Ti2Bi in I4/mmm; PBEsol; volume 19.7 Å³ per atom
SbAsOS2 in Cmc21; rVV10; mean distance from Sb to its nearest neighbour 2.503 Å
Ca2NI in No. 194, at 0.5 GPa; MVS; computed band gap 2.96 eV
Pb4CGe3 in No. 115, +1.5% biaxial strain in the (001) plane; HSE06; volume 28.5 Å³ per atom
B4AlP3As2 in No. 160; SCAN+rVV10; computed smallest direct gap 1.799 eV
WC-type NbN; mBEEF; volume 10.7 Å³ per atom [expt.: volume 10.44 Å³/atom (diffraction)]
HgN6 in C2, on the lattice of ZnN6; HSE06 (remark: doubtful: two programs disagree under PBEsol); computed band gap 3.33 eV
Al2B3P4Sb in No. 160; HSE06; lowest optical phonon at the zone centre (negative if imaginary) 80.34 cm⁻¹